When H4SnNCl3 in R3 (at 1.5 GPa) is calculated with LDA, the calculated smallest direct gap is 1.214 eV.
When Cd3Mg2S4Te in R3m is calculated with r2SCAN, the calculated smallest direct gap is 1.004 eV.
When Rb2LiGaF6 in Fm-3m is calculated with HSE12, the calculated smallest direct gap is 9.530 eV.
We ran GW (G0W0@r2SCAN) on SiGe in Imm2 and found that its calculated smallest direct gap is 0.925 eV.
When KScS2 in R-3m is calculated with PBEsol, the calculated smallest direct gap is 2.417 eV.
When K2PbI4 in C2/m is calculated with r2SCAN+SOC, the calculated smallest direct gap is 2.268 eV.
We ran r2SCAN+D3(BJ) on Lu3AlC2F4 in Cm and found that its calculated smallest direct gap is 1.758 eV.
When KNa2Au3SbP in R3m is calculated with MS2, the calculated smallest direct gap is 0.572 eV.
When KInO2 in P-3m1 is calculated with DD-r2SCANH, the calculated smallest direct gap is 4.977 eV.
We ran r2SCAN on MgMoN2 in P63/mmc (+2.25% shear strain between [0001] and [11-20]) and found that its calculated smallest direct gap is 1.778 eV.
We ran HSE06 on LiIn2SbTe2 in I-4m2 (-1.5% biaxial strain in the (110) plane) and found that its calculated smallest direct gap is 1.079 eV, its E_strained − E_unstrained is 1.985 meV/atom and its mean in-plane normal stress in the tension-positive convention is -0.637 GPa.
When monoclinic Cu2SiS3 in Cc (+3.6% uniaxial strain along [001]) is calculated with PBE0, the calculated smallest direct gap is 2.914 eV, the E_strained − E_unstrained is 7.337 meV/atom and the stress along the uniaxial loading direction (positive for tension) is 3.698 GPa. As measured, unstrained Cu2SiS3 (Cc) has a band gap of 2.56 eV (powder).
When Na2PbHgCl6 in R3 (+0.75% uniaxial strain along [1-100]) is calculated with HSEsol+SOC, the calculated smallest direct gap is 3.540 eV.
When SrGaPO in P3m1 (on the lattice of BaGaPO) is calculated with ωB97X, the calculated smallest direct gap is 6.602 eV.
When TlPbTeBr in R3m (on the lattice of TlPbTeCl) is calculated with HSE06, the calculated smallest direct gap is 1.249 eV.
When tetragonal SrTiO3 in I4/mcm (+2% uniaxial strain along [100], other dimensions held) is calculated with LDA, the calculated smallest direct gap is 1.746 eV. As measured, unstrained SrTiO3 (perovskite, I4/mcm) has a band gap of 3.26 eV (single crystal, 3 K, optical absorption).
We ran HSE06 on Li2LaScTe4 in P2/m and found that its calculated smallest direct gap is 1.546 eV.
We ran GW (G0W0@HSE06) on Cd4SSe3 in Pm (+1.6% biaxial strain in the (001) plane, other dimensions held) and found that its calculated smallest direct gap is 1.629 eV.
When Al2Se2Te in I41md is calculated with PBEsol, the calculated smallest direct gap is 2.425 eV.
When CsCu2RhCl6 in R-3 (at 6 GPa) is calculated with PBEsol, the calculated smallest direct gap is 0.818 eV.
When Mg2CdZn2S5 in I-4m2 (-1.5% biaxial strain in the (001) plane) is calculated with PBEsol, the calculated smallest direct gap is 2.177 eV.
We ran PBEsol on GaAl2As3 in P3m1 (-2% biaxial strain in the (10-10) plane) and found that its calculated smallest direct gap is 1.042 eV.
We ran PBEsol0 on HfTi2Fe3Al6 in Imm2 and found that its calculated smallest direct gap is 1.720 eV.
We ran HSE06 on KGaSnS4 in I-4 and found that its calculated smallest direct gap is 3.536 eV. Experimentally, KGaSnS4 (cubic, Pa-3) has a band gap of 2.1 eV.